DFT results

At the r²SCAN+D4 level, triclinic NbCuBr$_5$Cl (space group P1) shows a V/N of 28.4 Å^3/atom.
At the r²SCAN+D4 level, orthorhombic AuPTe (space group P2$_1$2$_1$2$_1$) shows a V/N of 25.0 Å^3/atom.
According to r²SCAN+U, rhombohedral Sc$_7$NiCl$_{12}$ (space group R$\bar{3}$) has a V/N of 23.1 Å^3/atom.
According to vdW-DF-cx, TlBi2O4Br (space group P4/mmm) has a V/N of 17.3 Å^3/atom.
At the LAK level, orthorhombic AlMgKP$_2$ (space group Cmme) shows a V/N of 23.9 Å^3/atom.
According to optB86b-vdW, trigonal Bi$_4$PbTe$_7$ (space group P$\bar{3}$m1) has a V/N of 34.6 Å^3/atom.
At the r2SCAN level, monoclinic FeNa$_4$O$_3$ (space group Cm) shows a V/N of 13.7 Å^3/atom. In experiments on FeNa4O3 (Cc), the volume is 14.99 Å³/atom (diffraction).
According to r²SCANh, CuB2PS2 (space group Cc) has a V/N of 14.1 Å^3/atom.
According to HSEsol, Tl4SiS4 (space group Cc) has a V/N of 27.3 Å^3/atom.
At the r2SCAN level, orthorhombic GaY$_3$O$_6$ (space group Cmc2$_1$) shows a V/N of 13.2 Å^3/atom.
According to r2SCAN, LaAcNiO4 (space group I4mm) has a V/N of 14.0 Å^3/atom.
At the r2SCAN level, orthorhombic Ni$_5$Hf$_4$Tm (space group Amm2) shows a V/N of 16.4 Å^3/atom.